r²SCAN+rVV10 predicts that rubidium hafnium arsenide (Rb₂HfAs₂) (Ibam, #72) has a computed band gap of 0.9 eV.
DD-r²SCANH gives rock-salt CaO a computed band gap of 6.7 eV. In experiments on it, the band gap is 7.0 eV.
evGW0 gives LaLi₂N₃Si (C2/m, #12) a computed band gap of 3.1 eV.
r²SCAN+rVV10 gives CsBi(SO4)2 (P321) a computed band gap of 4.9 eV.
hybrid DFT (HSE06) gives TlBS2 (R-3c) a computed band gap of 2.6 eV.
hybrid DFT (HSE06) gives BN (P6₃mc, #186) a computed band gap of 5.3 eV. When BN (phase not stated) is measured, the band gap is 6.4 eV (300 K, indirect).
G0W0 with spin-orbit coupling predicts that ZnBe3I4Br4 (C2) has a computed band gap of 5.6 eV.
hybrid DFT (HSE06) predicts that lithium uranium oxide (Li₂UO₄) (Pbam, #55) has a computed band gap of 4.1 eV.
GW (G₀W₀@r²SCAN) gives NaAsTe2 (C2) a computed band gap of 1.1 eV.
HSE06 with spin-orbit coupling gives Sb₂Se₃ (P6₃mc, #186) a computed band gap of 0.9 eV. Measurements on Sb2Se3 (orthorhombic, Pnma) find a band gap of 1.2 eV.
GW (G₀W₀@r²SCAN) predicts that wurtzite AlN (P63mc) has a computed band gap of 6.4 eV. Measurements on it find a band gap of 6.2 eV (2H, 300 K).
r²SCAN+rVV10 predicts that lead tin selenide (Pb₄SnSe₅) (I4/m, #87) has a computed band gap of 0.2 eV.